crystal	space group	system	theory	remark	result	measured
monoclinic trititanium pentoxide	No. 12	biaxially strained by +1% in the (100) plane	PBEsol	-	D(E) averaged from about 0.4 eV below to about 0.4 eV above E_F 0.383 states/eV per atom; elastic strain energy 2.207 meV atom⁻¹; avg. in-plane stress (+ = tension) 3.627 GPa	-
CoNiSi4	R-3m	+0.75% uniaxial strain along [11-20]	MACE-MPA-0 (machine-learned potential)	-	elastic strain energy 0.433 meV atom⁻¹; uniaxial stress σ (positive in tension) 1.388 GPa	-
tetragonal Ge1 S4 Si1	No. 82	+3% strain along [001], no Poisson relaxation	GW (G₀W₀@PBE)	-	theoretical VBM–CBM gap 3.81 eV	-
Ti2CO2	I-4m2	-	LDA	-	theoretical minimum vertical band gap 0.701 eV	-
rhombohedral Al1 Ga2 In1 O6	No. 146	under +2.25% shear between [0001] and [11-20]	r2SCAN	-	elastic strain energy 1.408 meV atom⁻¹; shearing stress 1.929 GPa	-
orthorhombic As1 P1 Rb2 V1	No. 71	-	LDA	-	DOS at the Fermi level 0.414 states/eV per atom; spin polarization near the Fermi level 28.64 %; maximum local spin moment 2.037 μB	-
orthorhombic Al6 Cu1 Ni5	No. 65	under +3.6% shear between [001] and [100]	r2SCAN	-	D(E) averaged from about 0.4 eV below to about 0.4 eV above E_F 0.333 states/eV per atom	-
wurtzite boron nitride	-	uniaxial strain ε = +1% along [0001]	PBEsol	-	total (electronic + ionic) dielectric constant 6.9	unstrained BN (cubic): static permittivity 7.1 (polycrystal, 298 K, hot-pressed compact of crystallites, infrared reflectivity oscillator analysis)
orthorhombic As3 Ta2	No. 62	-	LDA	doubtful: it includes the strain energy of another functional's geometry	ΔE_f -0.33 eV per atom	-
hexagonal diamond silicon	-	uniaxial strain ε = +0.5% along [1-100]	modified Tersoff (force field)	-	V/N 20.1 Å3/atom	unstrained Si (Fd-3m): volume 20.02 Å³/atom (300 K, diffraction)
alpha-germanium monotelluride	No. 160	biaxially strained by -1.6% in the (0001) plane	WC	-	theoretical VBM–CBM gap 0.19 eV	unstrained GeTe (R3m): optical gap 0.5 eV
orthorhombic Al1 B1 N1 P1	No. 26	-	HSE06@PBE	-	theoretical VBM–CBM gap 1.54 eV	-
orthorhombic Ir1 Pt1 W2	No. 25	-	r2SCAN	-	a-axis length 2.758 angstrom; cell parameter along the b axis 4.471 angstrom; cell length c 4.900 angstrom; density 20.75 g/cc; mean nearest-neighbour distance 2.743 angstrom; min. Pt–1NN distance 2.744 angstrom	-
CoRuNiSi6	P3m1	-	PBEsol	-	ΔE_f -0.47 eV per atom	-
tetragonal Cu1 Mn1 P1	No. 129	uniaxial strain ε = +1.2% along [100]	PBE	-	D(E) averaged from about 0.2 eV below to about 0.2 eV above E_F 0.288 states/eV per atom; maximum local spin moment 2.892 μB; elastic strain energy 0.602 meV atom⁻¹; uniaxial stress σ (positive in tension) 1.532 GPa	-
bcc vanadium	-	6 GPa	PBEsol	-	D(E) averaged from about 0.2 eV below to about 0.2 eV above E_F 1.655 states/eV per atom; avg. Fermi velocity v_F 4.224 10⁵ m/s; melting point 2402 K	V (Im-3m) at ambient pressure: melting point 2163 K (uncertain)
rhombohedral Al1 C3 Si1 Ti5	No. 160	in the unit cell of Hf5AlSiC3	PBEsol	-	D(E) averaged from about 0.2 eV below to about 0.2 eV above E_F 0.398 states/eV per atom	-
orthorhombic SZO	No. 74	-	LAK	doubtful: it includes the strain energy of another functional's geometry	ΔE_f -3.65 eV per atom	SrZrO3 (Pnma): formation enthalpy -1767.3 kJ/mol (298 K)
zinc-blende BeS	F-43m	-	r2SCAN	-	V/N 14.5 Å3/atom	-
monoclinic As4 Ga5 Sb1	No. 8	-	PET-OMat-S (machine-learned potential)	-	lowest zone-centre optic mode frequency (negative when imaginary) 54.94 cm-1	-
trigonal C4 Si3 Ta1	No. 156	uniaxial strain ε = +1.6% along [0001]	PBE	-	D(E) averaged from about 0.2 eV below to about 0.2 eV above E_F 0.374 states/eV per atom	-
monoclinic Cu3 Li4 Nb1 O8	No. 12	-	PBE+U	-	D(E) averaged from about 0.4 eV below to about 0.4 eV above E_F 0.174 states/eV per atom; spin polarization near the Fermi level 2.33 %; maximum local spin moment 0.800 μB	-
monoclinic Ge8 S3 Se2 Te3	No. 12	1.5 GPa	r2SCAN	-	theoretical VBM–CBM gap 0.16 eV	-
tetragonal Co3 Mn2 Ni3	No. 115	-	RPBE	-	D(E) averaged from about 0.2 eV below to about 0.2 eV above E_F 1.370 states/eV per atom; spin polarization near the Fermi level -0.42 %; maximum local spin moment 2.904 μB	-